{"compound": "Cl2H4O2Si2", "space_group": "P1", "method": "r2SCAN+rVV10", "theoretical band-gap energy [eV]": 6.08}
{"compound": "Fe4Mn", "space_group": "R-3m", "method": "DFT (r2SCAN)", "theoretical band-gap energy [eV]": 0.00}
{"compound": "EuPdPt", "space_group": "Imma", "method": "DFT (r2SCAN)", "theoretical band-gap energy [eV]": 0.00}
{"compound": "As2GaLiO7", "space_group": "C2", "method": "DFT (r2SCAN)", "theoretical band-gap energy [eV]": 3.77}
{"compound": "O6Pb2WZn", "space_group": "R3", "method": "hybrid DFT (HSE06)", "theoretical band-gap energy [eV]": 3.50}
{"compound": "Li2NiF6", "space_group": "P42/mnm", "method": "hybrid DFT (HSE06)", "theoretical band-gap energy [eV]": 4.09}
{"compound": "KSbZn", "space_group": "P63/mmc", "method": "hybrid DFT (HSE06)", "theoretical band-gap energy [eV]": 1.33}
{"compound": "Br4HgK2", "space_group": "Fd-3m", "method": "hybrid DFT (HSE06)", "theoretical band-gap energy [eV]": 3.43}
{"compound": "KSbSr", "space_group": "P63/mmc", "method": "hybrid DFT (HSE06)", "theoretical band-gap energy [eV]": 1.07}
{"compound": "AsHfTe", "space_group": "Immm", "method": "DFT (r2SCAN)", "theoretical band-gap energy [eV]": 0.00}
{"compound": "Ca7O18Sb2Zr3", "space_group": "P1", "method": "r2SCANh", "theoretical band-gap energy [eV]": 5.12}
{"compound": "AuCl6Rb2Rh", "space_group": "Fm-3m", "method": "hybrid DFT (HSE06)", "theoretical band-gap energy [eV]": 1.03}
{"compound": "BaHf2O6Sr", "space_group": "P42/mcm", "method": "hybrid DFT (HSE06)", "theoretical band-gap energy [eV]": 5.44}
{"compound": "CsCa2Br5", "space_group": "I4/mcm", "method": "hybrid DFT (HSE06)", "theoretical band-gap energy [eV]": 5.41}
{"compound": "LiBeSi3N5", "space_group": "P21", "method": "hybrid DFT (HSE06)", "theoretical band-gap energy [eV]": 6.29}
{"compound": "GdAlO3", "space_group": "Imma", "method": "DFT (PBE)", "theoretical band-gap energy [eV]": 3.10, "experiment": "GdAlO3 (Pnma): optical gap 7.08 eV (host exciton energy)"}